{"formula": "ZnI2", "sg": "P42/nmc", "xc": "r2SCAN+D3(BJ)", "computed band gap [eV]": 2.91, "measured": "ZnI2 (I41/acd): band gap 4.75 eV"}
{"formula": "TiSiC₂", "sg": "Cm", "case": "2 GPa", "xc": "DFT-PBE", "computed band gap [eV]": 0.98}
{"formula": "Al₄Sb₃P", "sg": "P4̄3m", "xc": "HSE03", "computed band gap [eV]": 1.29}
{"formula": "yttrium orthoniobate", "sg": "P2/c", "case": "-1% (010) biaxial strain", "xc": "RPBE", "computed band gap [eV]": 3.32, "measured": "unstrained YNbO4 (C2/c): band gap 4.1 eV (powder, absorption edge and luminescence excitation)"}
{"formula": "W₂Ta₂HfC₅", "sg": "Imm2", "case": "under uniaxial strain of +1.2% in the [010] direction", "xc": "DFT-PBEsol", "computed band gap [eV]": 0.00}
{"formula": "CuO", "sg": "P42/mmc", "case": "+0.8% biaxial strain in the (001) plane", "xc": "PBE+D3", "computed band gap [eV]": 0.00}
{"formula": "NbTaLi₂O₆", "sg": "Amm2", "case": "+4.5% (100) biaxial strain", "xc": "HSE06@PBE", "computed band gap [eV]": 5.48}
{"formula": "Ti₆HfN₇", "sg": "C2/m", "case": "under uniaxial strain of -0.8% in the [001] direction", "xc": "DFT (r2SCAN)", "computed band gap [eV]": 0.00}
{"formula": "alpha-quartz silicon(IV) oxide", "xc": "GW (G₀W₀@PBEsol)", "computed band gap [eV]": 8.83, "measured": "band gap 9.0 eV (quartz, approximate)"}
{"formula": "Zn₃HgSe₂Te₂", "sg": "Pmm2", "case": "+0.5% (001) biaxial strain", "xc": "HSE06@PBE", "computed band gap [eV]": 1.10}
{"formula": "Cu₃CS", "sg": "Pmmm", "xc": "DFT (LDA)", "computed band gap [eV]": 0.00}
{"formula": "ZnCdO₂", "sg": "P3m1", "xc": "HSE03", "computed band gap [eV]": 1.22}
{"formula": "AlInZn₃O₆", "sg": "R3m", "case": "5 GPa", "xc": "SCAN", "computed band gap [eV]": 0.33}
{"formula": "pyrargyrite (silver orthothioantimonite)", "xc": "HSE06@PBE", "computed band gap [eV]": 1.22, "measured": "optical gap 1.93 eV (pyrargyrite, single crystal, 300 K, synthetic crystal, absorption edge)"}
{"formula": "Au₂In₂O₃Te₃", "sg": "C2", "xc": "DFT-PBE", "computed band gap [eV]": 0.00}
{"formula": "NbSeTe", "case": "ultrathin sheet, -2% equibiaxial in-plane strain", "xc": "DFT-PBE", "computed band gap [eV]": 0.00}